First-principles data

Q: What does HSE give for Sr5PbO6 in C2/m?
A: The calculated minimum direct band gap is 4.22 eV, the calculated energy gap including spin-orbit interaction is 3.77 eV and the calculated direct band gap with SOC is 3.77 eV.

Q: What does HSE give for LiYPaS4 in Imma?
A: The calculated minimum direct band gap is 1.59 eV.

Task: estimate the HSE result for K2BaMo2O8 in R-3m.
Answer: calculated minimum direct band gap 6.13 eV and calculated energy gap including spin-orbit interaction 5.98 eV

Q: What does HSE give for MgMnGeO4 in Pnma?
A: The calculated minimum direct band gap is 3.43 eV.

Q: What does HSE give for C18H14BrNO2S in P-1?
A: The calculated minimum direct band gap is 3.93 eV and the calculated energy gap including spin-orbit interaction is 3.91 eV.

Task: estimate the HSE result for Zn3Ta14S24 in P1.
Answer: calculated minimum direct band gap 0.29 eV, calculated energy gap including spin-orbit interaction 0.08 eV and calculated direct band gap with SOC 0.30 eV

Task: estimate the HSE result for GeO2 in C2/c.
Answer: calculated minimum direct band gap 5.71 eV and calculated energy gap including spin-orbit interaction 5.56 eV
In the lab, GeO2 (rutile, P42/mnm) shows a band gap of 4.68 eV (10 K, optical absorption) and a band gap of 4.6 eV.

Q: What does HSE give for Cu2CoFe3(PO4)6 in R3?
A: The calculated minimum direct band gap is 1.10 eV.

Task: estimate the HSE result for NiAu2GaO6 in C2/c.
Answer: calculated minimum direct band gap 2.22 eV and calculated energy gap including spin-orbit interaction 2.17 eV

Task: estimate the r²SCAN result for Ca5Al2Si3O14 in C2/c.
Answer: calculated minimum direct band gap 5.57 eV

Task: estimate the HSE result for CaTm2S4 in Pnma (remark: 4f levels left out).
Answer: calculated minimum direct band gap 2.44 eV

Task: estimate the HSE result for C8H12ClN3O3S in P21.
Answer: calculated minimum direct band gap 4.01 eV and calculated energy gap including spin-orbit interaction 3.99 eV